First-principles data

At the TM level, pyrite-type MgO₂ shows a mean electron mass of 1.91 electron masses. At the PBEsol level, delafossite CuInO2 (space group R-3m) (-0.5% uniaxial strain along [1-100]) shows a volume of 13.7 Å³ per atom. When unstrained CuInO2 (R-3m) is measured, the volume is 13.60 Å³/atom (diffraction). At the PBEsol level, Li₄NiN₂ (space group Immm) (remark: not the ground state) shows a bulk modulus of 50 GPa. According to r²SCAN, Ge7Si (space group P-4m2) (+2% uniaxial strain along [100], other dimensions held) (remark: without LO-TO splitting) has a top optical phonon of 391 cm⁻¹. At the r²SCAN level, GaAl₂BP₄ (space group Imm2) shows an energy of formation of -0.09 eV per atom. According to PBEsol+DMFT, Rb₂CsRhF₆ (space group Fm-3m) has a largest lasting moment of a d shell in the paramagnet of 0.000 μB and a largest instantaneous moment of a d shell of 0.798 μB. At the HSE06+D3 level, C₁₀H₉BrClNO₂ (space group P2₁) (P = 8 GPa) shows a calculated band gap of 4.56 eV. At the r²SCAN level, InGa₂AlSb₄ (space group I-4) shows a bulk modulus of 52 GPa.